DFT results

HSE06 hybrid DFT gives Ba$_{3}$Cu$_{6}$SiGe$_{2}$ (space group C2/m, no. 12) (+1.5% equibiaxial strain in (001)) a theoretical E$_{gap}$ of 0.00 eV.
DFT-LDA gives MoP$_{2}$ (molybdenum diphosphide) (space group Cmc2$_{1}$, no. 36) a cell volume per atom of 14.3 A^3/atom.
r2SCAN meta-GGA predicts that ordered Cd$_{0.25}$Zn$_{0.75}$S$_{0.25}$Se$_{0.75}$ (space group Cm, no. 8) has a cell volume per atom of 23.3 A^3/atom.
r2SCAN meta-GGA predicts that hexagonal diamond tin (space group P6$_{3}$/mmc, no. 194) has a DOS within ~0.2 eV of E$_{F}$ of 0.030 states/eV per atom, an isotropic shear modulus μ (Hill approximation) of 25.43 GPa, a VRH-averaged elastic modulus E of 63.79 GPa, a c$_{11}$ of 80.39 GPa, a c$_{12}$ of 28.27 GPa and a c$_{13}$ of 19.52 GPa. Experimentally, Sn (I41/amd) has a shear modulus of 21 GPa (polycrystal, rolled). Experimentally, Sn (β (tetragonal), I41/amd) has a Young's modulus of 44 GPa.
r2SCAN meta-GGA predicts that a sheet of Ga2Si2P3Br3 (remark: doubtful) has a valence band maximum below the vacuum level of 6.18 eV.
r2SCAN meta-GGA gives SrHOBr (space group P6$_{3}$mc, no. 186) a CBM effective mass of 0.36 mₑ.
PET-OMat-S+D3(BJ) (machine-learned potential) gives Sc$_{5}$GaN$_{6}$ (space group P4/mmm, no. 123) a formation enthalpy of -1.79 eV/atom.
r2SCAN meta-GGA gives TiRu$_{2}$MoN$_{4}$ (space group P$\bar{3}$m1, no. 164) (at 9 GPa) a DOS within ~0.2 eV of E$_{F}$ of 0.769 states/eV per atom.
N12 gives NaZn$_{2}$AlSe$_{4}$ (space group Aem2, no. 39) a theoretical E$_{gap}$ of 1.22 eV.
PBEsol+SOC predicts that Zn2EuSb2 (space group P-3m1) has a DOS within ~0.2 eV of E$_{F}$ of 0.871 states/eV per atom, a max. atomic spin moment m$_{s}$ of 6.536 Bohr magnetons and a magnitude of the largest atomic orbital magnetic moment of 0.298 Bohr magnetons.
GW (G₀W₀@PBE) gives MgZnO2 (space group P3m1) (+3% uniaxial strain along [11-20]) a theoretical smallest valence-to-conduction band gap at the same k-point of 3.428 eV. When MgZnO2 (alloy, P63mc) is measured, the band gap is 4.5 eV (film).
GFN1-xTB (tight binding) predicts that MoCo$_{3}$Si$_{4}$ (space group R3, no. 146) (-1% equibiaxial strain in (0001)) has a cell volume per atom of 13.0 A^3/atom.